Computed values

When Pb2CdS3 (Immm) (+4.5% biaxial strain in the (001) plane) is calculated with PET-MAD-S 1.6 (machine-learned potential) (remark: without LO-TO splitting), the ω_max(Γ) is 225 cm⁻¹.

We ran LDA on ZrFeRhGa (F-43m) (at 12 GPa) (remark: without LO-TO splitting) and found that its ω_max(Γ) is 255 cm⁻¹.

We ran PBEsol on MnPt3 (Pm-3m) (on the lattice of MnFe3) (remark: without LO-TO splitting) and found that its ω_max(Γ) is 434 cm⁻¹.

We ran r²SCAN on wolframite-type NbScO₄ (No. 13) (+3% (001) biaxial strain) (remark: without LO-TO splitting) and found that its ω_max(Γ) is 791 cm⁻¹.

When ordered Ba₀.₅Sr₀.₅Te (No. 166) (under uniaxial strain of +1.5% in the [11-20] direction) is calculated with MACE-MPA-0 (machine-learned potential) (remark: without LO-TO splitting), the ω_max(Γ) is 124 cm⁻¹.

We ran PBEsol on Ag2AlAsS4 (P1) (+0.8% biaxial strain in the (001) plane) (remark: without LO-TO splitting) and found that its ω_max(Γ) is 462 cm⁻¹.

We ran PBEsol on Ag₃ScAs₂O₈ (No. 12) (at 2 GPa) (remark: without LO-TO splitting) and found that its ω_max(Γ) is 827 cm⁻¹.

When NiLaCa₂Sr (No. 123) (-2.25% biaxial (100) strain at constant perpendicular cell length) is calculated with r²SCAN (remark: without LO-TO splitting), the ω_max(Γ) is 206 cm⁻¹.

We ran HSE06+D3(BJ) on PtS2Cl6 (P-1) (at 8 GPa) (remark: without LO-TO splitting) and found that its ω_max(Γ) is 542 cm⁻¹.

We ran vdW-DF2 on Ga₃InP₂As₂ (No. 156) (at 4 GPa) (remark: without LO-TO splitting) and found that its ω_max(Γ) is 350 cm⁻¹.

We ran PBEsol on BiK₂CsF₆ (No. 146) (at 1.5 GPa) (remark: without LO-TO splitting) and found that its ω_max(Γ) is 424 cm⁻¹.

We ran HSE06 on AlPtGe (No. 216) (in the unit cell of PtAlSn) (remark: without LO-TO splitting) and found that its ω_max(Γ) is 193 cm⁻¹.

We ran r²SCAN on Ga₅N₂As₃ (No. 160) (remark: without LO-TO splitting) and found that its ω_max(Γ) is 622 cm⁻¹.

We ran r²SCAN on InHgCuTe₃ (No. 8) (remark: without LO-TO splitting) and found that its ω_max(Γ) is 174 cm⁻¹.

We ran PBEsol on AuAg₂RbS₂ (No. 12) (+1.6% (010) biaxial strain) (remark: without LO-TO splitting) and found that its ω_max(Γ) is 353 cm⁻¹.

We ran PBEsol on LaCuIn3 (I4mm) (remark: without LO-TO splitting) and found that its ω_max(Γ) is 221 cm⁻¹.

We ran MACE-MPA-0 (machine-learned potential) on GaAgZr₄ (No. 97) (-2.4% strain along the [100] axis, no transverse cell relaxation) (remark: without LO-TO splitting) and found that its ω_max(Γ) is 168 cm⁻¹.

When Si₅Sn (No. 156) is calculated with r²SCAN (remark: without LO-TO splitting), the ω_max(Γ) is 493 cm⁻¹.

In experiments on unstrained InAgO2 (3-layer polytype, R-3m), the highest zone-centre phonon is 614 cm⁻¹ (powder, Raman). When 3R-InAgO₂ (under uniaxial strain of -3% in the [11-20] direction) is calculated with HSE06 (remark: without LO-TO splitting), the ω_max(Γ) is 622 cm⁻¹.

When Mo₃Nb₂Ta (No. 65) is calculated with PBEsol (remark: without LO-TO splitting), the ω_max(Γ) is 245 cm⁻¹.

We ran r²SCAN on HgBeGeTe₄ (No. 82) (remark: without LO-TO splitting) and found that its ω_max(Γ) is 437 cm⁻¹.

We ran PBEsol on W₂SO₅ (No. 99) (+1.5% (110) biaxial strain) (remark: doubtful: it relaxed to a cell whose proportions differ from the given one's by over 8%; without LO-TO splitting) and found that its ω_max(Γ) is 1024 cm⁻¹.

When SnPtTe₃S (No. 156) (under uniaxial strain of +0.5% in the [11-20] direction) is calculated with rVV10 (remark: without LO-TO splitting), the ω_max(Γ) is 208 cm⁻¹.

We ran PBEsol on NbLaSr₂O₆ (No. 87) (remark: without LO-TO splitting) and found that its ω_max(Γ) is 772 cm⁻¹.

When Hg₂Au₂Ba₃As₄ (No. 164) is calculated with MACE-MPA-0 (machine-learned potential) (remark: without LO-TO splitting), the ω_max(Γ) is 150 cm⁻¹.

We ran r²SCAN on GaIn₄PAs₄ (No. 160) (+1.5% (0001) biaxial strain) (remark: without LO-TO splitting) and found that its ω_max(Γ) is 343 cm⁻¹.

We ran SevenNet-0 (machine-learned potential) on Al₄CdP₄Te (No. 160) (under uniaxial strain of +2% in the [11-20] direction) (remark: without LO-TO splitting) and found that its ω_max(Γ) is 411 cm⁻¹.

When PtRb₂Se₂ (No. 71) (+1.2% (100) biaxial strain) is calculated with PBEsol (remark: without LO-TO splitting), the ω_max(Γ) is 218 cm⁻¹.

When TlZnCsF₄ (No. 107) is calculated with r²SCAN (remark: without LO-TO splitting), the ω_max(Γ) is 404 cm⁻¹.

When CdSc2Se4 (P-42m) (on the lattice of CdGa2Se4) is calculated with r²SCAN (remark: without LO-TO splitting), the ω_max(Γ) is 332 cm⁻¹.

When Mn₂CaP₂ (No. 164) (under uniaxial strain of +0.75% in the [0001] direction) is calculated with HSE06 (remark: doubtful; without LO-TO splitting), the ω_max(Γ) is 274 cm⁻¹.

We ran r²SCAN on GaNaRb₂I₄ (No. 10) (remark: without LO-TO splitting) and found that its ω_max(Γ) is 122 cm⁻¹.